Calculated properties

1. SnB2VO6 (R-3), -1.6% uniaxial strain along [0001]: OFR2 calculated energy band gap 0.29 eV
2. calcium scandium tantalum oxide (Ca2ScTaO6) (No. 225): SevenNet-0 (machine-learned potential) (remark: without LO-TO splitting) highest-frequency Γ mode without LO–TO splitting 888 cm⁻¹
3. MgCuSTe (No. 123), at 1.5 GPa: r2SCAN density of states within about 0.2 eV of the Fermi energy 0.398 states/eV per atom, Fermi-surface average of vF 5.208 10⁵ m/s
4. LaZnGeI (No. 166): HSE06+D3(BJ) calculated energy band gap 0.84 eV
5. NbPt4Se8Te2 (P3m1): r2SCAN+D3(BJ) cell parameter a 3.732 Å, unit-cell parameter c 27.90 Å, ρ_calc 8.686 g/cc, nearest-neighbor distance averaged over all atoms 2.560 Å, shortest center-to-vertex distance in the Nb coordination polyhedron 2.630 Å, maximum first-shell Nb–neighbour separation r_max 2.824 Å
6. yttrium rhodium hydride (YRhH6) (No. 166): PBEsol bulk modulus B 84 GPa
7. La-Hg-Zn compound LaHg2Zn (No. 225): LDA Hill shear modulus 4.89 GPa, Young's modulus (Voigt–Reuss–Hill average) 14.35 GPa, elastic stiffness constant C11 90.06 GPa, elastic stiffness constant C12 67.91 GPa, elastic stiffness constant C44 2.62 GPa, νH 0.468
8. rock-salt strontium oxide (No. 225): HSE06 volume per atom 17.2 Å³ per atom; vs experiment: volume 17.19 Å³/atom (298 K, diffraction)